Computed values

Task: estimate the BLYP result for Zr2CrIr in Cmmm, orthorhombic.
Answer: theoretical band gap 0.00 eV

Q: What does r2SCAN+SOC give for MgTiPtCu in F-43m, cubic (in the MgTiPtPd lattice)?
A: The theoretical band gap is 0.00 eV.

Q: What does HSE06 hybrid DFT give for TaAs in R3m?
A: The theoretical band gap is 0.00 eV.

Q: What does WC give for YIrZn in Cmcm, orthorhombic?
A: The theoretical band gap is 0.00 eV.

Q: What does HSE06 hybrid DFT give for Mg4CuZn in I422, tetragonal?
A: The theoretical band gap is 0.00 eV.

Task: estimate the r2SCAN+rVV10 result for ordered NiTe0.25S0.75 in Pm, monoclinic (uniaxial ε_[100] = +1.5%, ε⊥ = 0).
Answer: theoretical band gap 0.00 eV

Task: estimate the HSEsol result for BaMgZn in P4/nmm (on the lattice of BaMgAu).
Answer: theoretical band gap 0.00 eV

Task: estimate the AM05+SOC result for Mg4TiAg in P4/mmm.
Answer: theoretical band gap 0.00 eV

Task: estimate the HSE06 hybrid DFT result for Mn in R-3m, rhombohedral (+2% (0001) biaxial strain).
Answer: theoretical band gap 0.00 eV
When unstrained Mn (phase not stated) is measured, the band gap is 0 eV (a metal, no gap).

Task: estimate the evGW0@r2SCAN result for MgHg2Te3 in Imm2, orthorhombic (at p = 4 GPa).
Answer: theoretical band gap 1.44 eV

Q: What does HSE06 hybrid DFT give for Cs2TlVSe4 in I-42m, tetragonal (at p = 0.5 GPa)?
A: The theoretical band gap is 2.45 eV.

Task: estimate the r2SCAN+D4 result for AlTeAt in P-1.
Answer: theoretical band gap 1.54 eV

Task: estimate the GGA-PBEsol result for Ga3Al2N4P in R3m, rhombohedral (-0.5% (10-10) biaxial strain).
Answer: theoretical band gap 0.00 eV

Q: What does optB88-vdW give for CaCuP in P63/mmc, hexagonal?
A: The theoretical band gap is 0.00 eV.
In experiments on CaCuP (hexagonal, planar Cu-P sheets, P63/mmc), the band gap is 0.9 eV (film, optical transmission and reflection).

Q: What does DD-RSH-CAM give for AlPS2TeSe in P1, triclinic (m/n superlattice, m = 1, n = 1)?
A: The theoretical band gap is 2.38 eV.

Q: What does GGA-PBEsol give for CoIrGe2 in Pmn21, orthorhombic ([010] axis strained uniaxially by +1%)?
A: The theoretical band gap is 0.00 eV.

Q: What does HSE12s give for Ti2FeIr2PdAl2 in P-4m2, tetragonal (+1% (001) biaxial strain)?
A: The theoretical band gap is 0.00 eV.

Task: estimate the PBEsol+DMFT result for TiTaC2 in R3m, rhombohedral.
Answer: theoretical band gap 0.00 eV

Task: estimate the evGW0@r2SCAN result for Sn2HfSiO6 in R3 (-2% biaxial strain in the (0001) plane).
Answer: theoretical band gap 3.22 eV

Q: What does WC give for Hf2TiN2 in R-3m, rhombohedral (+3.38% shear, axes [0001] and [1-100])?
A: The theoretical band gap is 0.00 eV.

Task: estimate the HSE06 hybrid DFT result for CaCo2SiP in Fmm2, orthorhombic.
Answer: theoretical band gap 0.00 eV

Q: What does r2SCAN+SOC give for A15 Ta?
A: The theoretical band gap is 0.00 eV.
As measured, Ta (phase not stated) has a band gap of 0 eV (a metal, no gap).

Q: What does B1WC give for MgZnSi2As4 in Pc, monoclinic?
A: The theoretical band gap is 1.95 eV.

Q: What does B3LYP give for Al6As5Sb in C222, orthorhombic (at p = 3 GPa)?
A: The theoretical band gap is 2.38 eV.